First-principles data

HSE06 run on CaSr4 in R-3m, on the lattice of BaSr4 finished: computed band gap = 0.00 eV
r2SCAN run on Zn3Hg3Se2S4 in #8 finished: computed band gap = 0.74 eV
BLYP+D3 run on ZnAs in Pbca, at 16 GPa finished: computed band gap = 0.65 eV [measured: ZnAs (Pbca) at ambient pressure: band gap = 0.9 eV (diffuse reflectance)]
HSE06 run on MgBi2O6 in #136 finished: computed band gap = 1.04 eV [measured: band gap = 1.8 eV (powder, optical band gap)]